Calculated properties

| crystal | space group | case | experiment | method | remark | result |
|---|---|---|---|---|---|---|
| hexagonal InYCO | P63mc, hexagonal | - | - | MACE-MPA-0+D3(BJ) (machine-learned potential) | - | wavenumber of the lowest-lying optical phonon at the Brillouin zone centre (negative if imaginary) 47.66 cm^-1 |
| RbCs2TeH | P4/mmm | - | - | hybrid DFT (HSE06) | - | calculated minimum direct band gap 2.883 eV |
| orthorhombic Al2Ir | Immm, orthorhombic | - | - | r2SCAN-L | - | volume 14.1 Å^3/atom |
| trigonal SnK2H6 | P-3m1, trigonal | - | - | DFT (LDA) | doubtful | static dielectric constant κ 8.6 |
| tetragonal cadmium telluride (CdTe) | P42/mnm, tetragonal | - | CdTe (F-43m): volume = 34.01 Å³/atom (diffraction) | PET-MAD-S 1.6 (machine-learned potential) | - | volume 37.0 Å^3/atom |
| cubic CoSbTe | P213, cubic | - | - | DFT (PBEsol) | doubtful: the gap is so narrow that the bands may be inverted | electron band mass 1.26 mₑ |
| TaMo6 | R-3m | +2% biaxial strain in the (0001) plane | - | MACE-MPA-0 (machine-learned potential) | - | strain energy 13.94 meV atom⁻¹; average in-plane stress (tensile positive) 6.894 GPa |
| monoclinic InBi2Se4Cl | C2/m, monoclinic | - | - | rev-vdW-DF2 | doubtful: it includes the strain energy of another functional's geometry | ΔE_f -0.55 eV atom⁻¹ |
| Ag4CuAu3Sb4 | I-42m | - | - | MS-B86bl | - | calculated band gap 0.00 eV |
| rhombohedral GaTiN2 | R3m, rhombohedral | - | - | DFT (r2SCAN) | - | density ρ 5.145 g cm⁻³; average distance from each atom to its closest neighbor 1.957 angstrom; lattice parameter a 3.201 angstrom; lattice parameter c 31.78 angstrom; mean distance between the titanium site and the 4 closest atoms 1.985 angstrom |
| orthorhombic PbSn2SiO8 | Imm2, orthorhombic | cell parameters taken from Sn2GeSiO8 | - | DFT (PBEsol) | - | average distance from each atom to its closest neighbor 1.852 angstrom; mean distance between the lead site and the 6 closest atoms 2.071 angstrom |
| tetragonal Li3La2Ca | P4/mmm, tetragonal | - | - | HISS | - | calculated band gap 0.00 eV |
| orthorhombic Pt4CrV | Pmmm, orthorhombic | - | - | DFT (r2SCAN) | doubtful | lattice parameter a 2.770 angstrom; lattice parameter b 3.768 angstrom; lattice parameter c 8.395 angstrom; density ρ 16.74 g cm⁻³; average distance from each atom to its closest neighbor 2.696 angstrom; average distance between Cr and its 12 nearest neighbours 2.741 angstrom |
| orthorhombic Ru2W3Ta | Cmm2, orthorhombic | - | - | DFT (PBEsol) | - | wavenumber of the lowest-lying optical phonon at the Brillouin zone centre (negative if imaginary) -144.5 cm^-1 |
| hexagonal NiTiAs | P63/mmc, hexagonal | - | - | PET-OMat-S (machine-learned potential) | - | elastic constant C44 55.60 GPa; ν (Hill average) 0.343; longitudinal sound velocity v_l (polycrystalline) 5.486 km s⁻¹; aggregate shear-wave velocity V_S 2.682 km s⁻¹; Debye temperature (elastic) 372.8 K |
| cubic Pd4YMg | F-43m, cubic | - | - | PET-OMat-S (machine-learned potential) | - | B_0 119 GPa |
| rhombohedral Sc3LaO6 | R3, rhombohedral | - | - | r2SCAN+D3(BJ)-ATM | - | wavenumber of the lowest-lying optical phonon at the Brillouin zone centre (negative if imaginary) 115.3 cm^-1; mean high-frequency relative permittivity 4.488; isotropically averaged refractive index n(λ → ∞) 2.119; birefringence (n_e − n_o) -0.079 |
| wolframite indium tantalate | P2/c, monoclinic | uniaxial strain ε = +0.5% along [010] | - | DFT (PBEsol) | - | static dielectric constant κ 18.1 |
| orthorhombic Ga3CdBa | F222, orthorhombic | - | - | hybrid DFT (HSE06) | - | density of states N(E) averaged over approximately E_F ± 0.4 eV 0.303 states/eV per atom; Γ-point frequency of the computational cell's topmost phonon branch 201.4 cm^-1 |
| orthorhombic LiLaPbSeTe2 | Cmcm, orthorhombic | - | - | DFT (PBEsol) | without LO-TO splitting | ω_max(Γ) 342 cm^-1 |
| orthorhombic CuPdPtCr | F222, orthorhombic | - | - | PET-OMat-S (machine-learned potential) | - | volume 14.1 Å^3/atom |
| rhombohedral silver orthotellurate (Ag6TeO6) | R-3, rhombohedral | - | - | MACE-MPA-0 (machine-learned potential) | without LO-TO splitting | ω_max(Γ) 542 cm^-1 |
| MgIrGa | I4mm | - | - | LDA (VWN) | - | density of states N(E) averaged over approximately E_F ± 0.2 eV 0.404 states/eV per atom; average Fermi velocity 3.427 10⁵ m/s |
| trigonal Rh2HfSc2 | P-3m1, trigonal | - | - | N12-SX | - | density of states N(E) averaged over approximately E_F ± 0.2 eV 0.487 states/eV per atom |
| trigonal Cu2InLaO4 | P-3m1, trigonal | - | - | DFT (PBEsol) | - | wavenumber of the lowest-lying optical phonon at the Brillouin zone centre (negative if imaginary) 27.11 cm^-1 |
| monoclinic Ga5In2Sb4As3 | Cm, monoclinic | - | - | DFT (r2SCAN) | - | volume 27.8 Å^3/atom |
| In2GaSb3 | Cmc21 | - | - | PET-MAD-S 1.6 (machine-learned potential) | - | Debye temperature (elastic) 208.4 K |
| tetragonal Pd2Zr3Hf | P4mm, tetragonal | under an applied pressure of 4 GPa | - | WC | - | density of states N(E) averaged over approximately E_F ± 0.2 eV 0.691 states/eV per atom |
| monoclinic Al2Zn4In | C2/m, monoclinic | - | - | DFT (PBEsol) | - | density of states N(E) averaged over approximately E_F ± 0.2 eV 0.326 states/eV per atom |
| rhombohedral SnGe5Pb2 | R3m, rhombohedral | - | - | DFT (PBEsol) | - | ΔE_f 0.20 eV atom⁻¹ |
| cubic InMgSrLa | F-43m, cubic | - | - | PET-OMat-S (machine-learned potential) | - | wavenumber of the lowest-lying optical phonon at the Brillouin zone centre (negative if imaginary) 81.24 cm^-1 |
| rhombohedral AlIn4P2As3 | R3m, rhombohedral | - | - | PET-OMat-S (machine-learned potential) | - | Hill-averaged shear modulus G_H 29.65 GPa; Young's modulus E in the Hill approximation 75.26 GPa; elastic constant C11 99.53 GPa; elastic constant C12 34.56 GPa; elastic constant C13 28.25 GPa; elastic constant C33 107.8 GPa |